Au2 In3 Sc2 (C2/m, monoclinic); DFT-r2SCAN; theoretical density: 8.988 g/cm3; nearest-neighbor distance averaged over all atoms: 2.854 angstrom; a: 8.208 angstrom; b lattice parameter: 4.737 angstrom; lattice parameter c: 8.342 angstrom; interaxial angle β in the conventional cell: 109.3 °
Cr3 Cu2 Sb1 Se8 (R-3m, rhombohedral), spins up-up-down; DFT-PBEsol; nearest-neighbor distance averaged over all atoms: 2.429 angstrom
Ba2AlO4 (I4/mmm); DFT (LDA); near-Fermi-level density of states (DOS, window half-width ≈ 0.2 eV): 1.044 states/eV per atom
Br6 Ge1 Mn2 (C2/m, monoclinic); PBEsol+SOC; maximum spin magnetic moment on a single atom: 4.403 Bohr magnetons; largest magnitude of the atomic orbital moment μL: 0.012 Bohr magnetons
Au2 Cu3 (R-3m, rhombohedral); SOGGA; V/N: 14 Å³/atom
Cl6 Ir1 Li1 Rb1 (P312, trigonal); MACE-MPA-0 (machine-learned potential); arithmetic mean of the Voigt and Reuss shear moduli: 5.63 GPa; polycrystalline Young's modulus (Hill): 14.70 GPa; elastic stiffness coefficient c11: 24.87 GPa; elastic stiffness coefficient c12: 12.24 GPa; elastic stiffness coefficient c13: 8.39 GPa; elastic stiffness coefficient c33: 13.30 GPa
Hf1 O6 Sr1 Te1 (P312, trigonal); DFT-HSE06; conduction-band effective mass: 0.52 m0
Mo1 Pd8 (I4/mmm, tetragonal), +0.75% biaxial strain in the (001) plane; DFT-r2SCAN; a: 8.325 angstrom; lattice parameter c: 3.879 angstrom; theoretical density: 11.70 g/cm3; nearest-neighbor distance averaged over all atoms: 2.714 angstrom; d_min(Mo–first shell): 2.718 angstrom; distance from Mo to its farthest first-shell neighbor: 2.734 angstrom
Hf1 Ni4 Pt1 (F-43m, cubic); DFT-PBEsol; near-Fermi-level density of states (DOS, window half-width ≈ 0.2 eV): 1.006 states/eV per atom
Al2 La1 O6 Sc1 (P4/mmm, tetragonal); mBJ; direction-averaged hole mass mh (harmonic mean): 0.887 m0
Cr1 Cs2 H6 Li1 (P-3m1, trigonal), on the lattice of Rb2LiCrH6; DFT-HSE06; net magnetization: 0.3 Bohr magnetons per atom
La2 O2 Si1 (I4/mmm, tetragonal); DFT-HSE06; bulk elastic modulus: 59 GPa
Al2 Cu1 Ti2 (I4mm, tetragonal), +1% biaxial strain in the (001) plane; DFT-r2SCAN; out-of-plane strain normal to (001): -0.988 %
fluorite titania; DFT-PBEsol; computed smallest valence-to-conduction band gap at the same k-point: 1.795 eV [experiment: TiO2 (anatase, I41/amd): smallest direct gap 3.5 eV]
Nb1 Se8 Sn2 Ti1 (P3m1, trigonal); BEEF-vdW; computed band-gap energy: 0.0 eV
Cd1 Cu3 Ti8 (C2/m, monoclinic); vdW-DF-cx; computed band-gap energy: 0.0 eV
In1 La1 Se1 Te1 (R3m, rhombohedral); DFT-HSE06; elastic stiffness coefficient c33: 39.68 GPa; elastic stiffness coefficient c44: 17.78 GPa; Poisson's ratio from the Hill-averaged bulk and shear moduli: 0.252; longitudinal sound speed in the polycrystalline material: 3.002 km/s; polycrystalline transverse sound velocity: 1.728 km/s; θD^el: 174.9 K
B1 Pt6 Zr2 (Fm-3m, cubic); DFT-PBEsol; near-Fermi-level density of states (DOS, window half-width ≈ 0.2 eV): 1.116 states/eV per atom
Li1 Na2 Sb1 Se4 (I-4, tetragonal); WC (remark: doubtful: it relaxed to a cell whose proportions differ from the given one's by over 8%); direction-averaged hole mass mh (harmonic mean): 0.928 m0
HfTiN (P4/nmm); PET-OMat-S (machine-learned potential); formation enthalpy: -1.3 eV/atom
dichromium tritelluride (R-3, rhombohedral); DFT-HSE06; net magnetization: 1.2 Bohr magnetons per atom [experiment: CrTe1.5 (alloy, P-31c): saturation moment per atom 0.72 μB (5 K, magnetisation isotherm)]
Sc3Rh4CoC2 (P4/mbm); DFT-PBE; V/N: 13 Å³/atom
Ba1 Co1 Ga6 (P4/mmm, tetragonal); optB88-vdW (remark: doubtful: it includes the strain energy of another functional's geometry); formation enthalpy: -0.3 eV/atom
Al1 Ni9 Sn2 (I4/mmm, tetragonal), I4/mmm order with 67% unlike pairs; DFT-PBEsol; near-Fermi-level density of states (DOS, window half-width ≈ 0.4 eV): 0.978 states/eV per atom; spin polarisation near the Fermi level: -5.98 %; maximum spin magnetic moment on a single atom: 0.069 Bohr magnetons; energy relative to the P4/mmm ordering: 9.077 meV atom⁻¹
FeNi2 (P-3m1); BEEF-vdW; near-Fermi-level density of states (DOS, window half-width ≈ 0.2 eV): 0.924 states/eV per atom; mean magnitude of the group velocity on the Fermi surface: 3.425 10⁵ m/s; spin polarisation near the Fermi level: -66.11 %; maximum spin magnetic moment on a single atom: 2.636 Bohr magnetons
Fe2RhCo2NiGa2 (P-4m2); DFT-r2SCAN; polycrystalline transverse sound velocity: 3.155 km/s; θD^el: 455.5 K
Ga1 In1 S3 (R3m, rhombohedral); RPA@r2SCAN; formation enthalpy: -0.8 eV/atom
C12H12S4 (P21/c, monoclinic); r2SCAN+D3(BJ); computed smallest valence-to-conduction band gap at the same k-point: 1.596 eV
manganese diboride (P6/mmm, hexagonal), on the lattice of NbB2; MS-PBEl; computed band-gap energy: 0.0 eV [experiment: unstrained MnB2 (P6/mmm): band gap 0 eV (a metal, no gap)]
Ag1 La4 Se7 (C2/m, monoclinic); DFT-PBEsol; near-Fermi-level density of states (DOS, window half-width ≈ 0.4 eV): 0.083 states/eV per atom
zirconium orthogermanate (P21/c, monoclinic); DFT-r2SCAN; V/N: 11 Å³/atom [experiment: ZrGeO4 (I41/a): volume 10.41 Å³/atom (diffraction)]
C3 Ge2 (R3m, rhombohedral), at 2 GPa; DFT-r2SCAN; a: 2.887 angstrom; lattice parameter c: 46.13 angstrom; theoretical density: 5.424 g/cm3; nearest-neighbor distance averaged over all atoms: 1.782 angstrom; average distance from the Ge site to its first coordination shell: 1.910 angstrom